Computed values

We ran LDA on zincblende HgTe (remark: without LO-TO splitting) and found that its top optical phonon is 118 cm⁻¹. When HgTe (zinc blende, F-43m) is measured, the highest zone-centre phonon is 116 cm⁻¹ (film, 1.5 K, resonant Raman scattering). We ran PBE on a two-dimensional structure of MoS2 (in-plane uniaxial ε = +1.6%, ⊥ shortest lattice translation, other dimensions kept constant) and found that its ionization potential is 5.90 eV. We ran r2SCAN+D3(BJ)-ATM on Cu2S in P4_32_12, no. 96 (uniaxial [110] strain of -0.5%) (remark: doubtful) and found that its hole mass (harmonic mean over directions) is 0.995 m_e. When Cu2S (P21/c) is measured, the hole mass is 1.82 m_e (2.2e+19 carriers per cm³, 300 K, undoped). When Zn2SeTe in P3m1, no. 156 ([11-20], [1-100] shear strain component = +4.5%) is calculated with PBE, the mean distance to the nearest neighbour is 2.529 Å, the shortest distance from Se to its first shell of neighbours is 2.485 Å and the longest distance from Se to its first shell of neighbours is 2.572 Å. When MgCN2 in R-3m, no. 166 is calculated with PET-OMAD-S (machine-learned potential), the volume is 10.8 Å³ per atom. When Sc6InN7 in R-3m, no. 166 is calculated with PET-OMat-S (machine-learned potential), the lowest optical phonon at the zone centre (negative if imaginary) is 78.91 cm⁻¹. We ran LDA on Cs2Nb2I3Br3 in Amm2 (-1% biaxial strain in the (001) plane) (remark: without LO-TO splitting) and found that its top optical phonon is 295 cm⁻¹. We ran PBE on In3Al2N5 in R3m, no. 160 and found that its calculated smallest direct gap is 0.399 eV. As measured, Al0.40In0.60N (alloy, P63mc) has an optical gap of 2.3 eV (film, 298 K, apparent gap, high residual carrier concentration, optical transmittance). When SnP in P-3m1, no. 164 is calculated with PBE+D3(BJ), the density of states within about 0.2 eV of the Fermi level is 0.171 states/eV per atom, the mean Fermi velocity is 4.951 10⁵ m/s and the energy relative to the I4mm structure is 43.30 meV/atom. When Hf2ZrTiO8 in C222, no. 21 (+0.5% (001) biaxial strain) is calculated with PBEsol, the longest distance from Ti to its first shell of neighbours is 2.035 Å and the strain normal to the (001) plane is -0.611 %. We ran PBE on Ru5Si3 in Pbam and found that its density of states within about 0.4 eV of the Fermi level is 0.705 states/eV per atom. We ran PBE0@PBE on AlB3P4 in Imm2, no. 44 and found that its calculated smallest direct gap is 1.766 eV. We ran PBEsol on In2ScAl2N5 in R3m, no. 160 and found that its volume is 13.2 Å³ per atom. When NaAlPb in P4/nmm, no. 129 is calculated with SevenNet-l3i5 (machine-learned potential), the energy of formation is -0.04 eV per atom. When HfTiCl8 in P2, no. 3 is calculated with PET-OMat-S+D3(BJ) (machine-learned potential), the lowest optical phonon at the zone centre (negative if imaginary) is 43.54 cm⁻¹. We ran PBEsol on B1 GdN and found that its density of states within about 0.2 eV of the Fermi level is 0.058 states/eV per atom, its spin polarisation near the Fermi level is 72.49 % and its largest spin moment on one atom is 6.810 μB. Experimentally, GdN (Fm-3m) has an ordered moment of 7 μB (film, 79.4 nm, for Gd, SQUID saturation magnetisation). When CsCl-type TiZn is calculated with PBE (remark: without LO-TO splitting), the top optical phonon is 221 cm⁻¹. When In2Ga3N5 in C2 is calculated with rSCAN, the hole mass (harmonic mean over directions) is 0.293 m_e. We ran PBE on HfTiC2 in P4/mmm and found that its mean Fermi velocity is 5.292 10⁵ m/s. We ran CHGNet 0.3.0 (machine-learned potential) on LaPd2Si2 in I4/mmm, no. 139 (+0.75% (001) biaxial strain) and found that its volume is 18.6 Å³ per atom. When WMo2VS8 in Imm2, no. 44 (-3.6% (010) biaxial strain) is calculated with GFN1-xTB (tight binding) (remark: doubtful: it relaxed to a cell whose proportions differ from the given one's by over 8%), the volume is 15.9 Å³ per atom. We ran optB86b-vdW on ε-Fe2N-type W2C and found that its density of states within about 0.2 eV of the Fermi level is 0.582 states/eV per atom. We ran PBEsol on BaCaO2 in P-6m2, no. 187 and found that its hole mass (harmonic mean over directions) is 0.848 m_e, its shear modulus (Hill average) is 35.57 GPa, its Young's modulus (Hill average) is 94.11 GPa, its elastic constant C11 is 142.3 GPa and its elastic constant C12 is 71.02 GPa. When Ga4TeSe2S in P3m1, no. 156 (+3% (0001) biaxial strain) is calculated with PBE+D3(BJ), the strain normal to the (0001) plane is -2.262 %.